Calculated properties

Within GW (G0W0 from r2SCAN), V2O5 (I-42d) is found to have a calculated VBM–CBM gap of 5.0 eV. In the lab, V2O5 (Pmmn) shows a band gap of 2.06 eV (powder, diffuse reflectance).
Within r²SCAN, Cr8B (Cmcm) is found to have a ΔEf of -0.1 eV atom⁻¹.
Within GW (G0W0 from r2SCAN), BF3 (P2_1/c) is found to have a calculated VBM–CBM gap of 14.5 eV.
Within G0W0 from HSE06, ordered AgHg0.5Zn0.5F2 (I-42m) is found to have a lowest direct QP gap from one-shot GW starting from HSE06 of 4.15 eV and an Eg^dir − Eg (HSE06+G0W0) of 0.38 eV.
Within r²SCAN, Ca2La3Ge5 (Cmcm) (remark: the magnetic order is undecided) is found to have a magnetic moment of 0.0 μB per atom.
Cs4AgCu4ZnHf2F24 (C2/m) was studied in r2SCAN+U, where its ΔEf equals -2.8 eV atom⁻¹.
MgScSbO5 (C2/c) was studied in r2SCAN+rVV10, where its magnetic moment equals 0.0 μB per atom.
YCrS3 (Pnma) was studied in r²SCAN, where its crystallographic density Dx equals 4.13 g/cm3, its decomposition energy (negative if stable) equals 19 meV/atom and its E_coh equals 5.00 eV atom⁻¹.
AuGeSe3 (P4/nmm) was studied in r2SCAN+rVV10, where its crystallographic density Dx equals 8.04 g/cm3, its decomposition energy (negative if stable) equals 188 meV/atom, its E_coh equals 3.22 eV atom⁻¹ and its density of states at the Fermi energy equals 0.38 per eV per atom.
Within r²SCAN, MgMn3Al2Ge2 (P-4m2) is found to have a shear elastic modulus of 44 GPa and a Young's modulus of 109 GPa.
LaTiAs2 (Pbcm) (no spin) was studied in r2SCAN+rVV10, where its crystallographic density Dx equals 5.93 g/cm3, its E_coh equals 5.16 eV atom⁻¹ and its density of states at the Fermi energy equals 0.486 per eV per atom.
The (11-20) surface plane of CaMgMnP2 (P3m1) was studied in r²SCAN, where its surface energy σ equals 1.1 J/m2.
Within r²SCAN, TiNi5Ge (I4mm) is found to have a volume per atom of 11 Å^3/atom.
The (104) surface of Ni4Pd3Cu (P4mm) was studied in r²SCAN, where its surface energy σ equals 1.8 J/m2.
Within r2SCAN+rVV10, Tl2PoTe3 (P-3m1) is found to have a magnetic moment of 0.0 μB per atom.
Ti2Fe2RhSn (P-3m1) was studied in r²SCAN (remark: the magnetic order is undecided), where its site magnetic moment (max.) equals 1.71 Bohr magnetons, its volume magnetization μ0M equals 0.00 T, its absolute value of the spin polarization at EF equals 0.00 % and its min(E_non-FM) − EFM equals -1 meV per magnetic atom.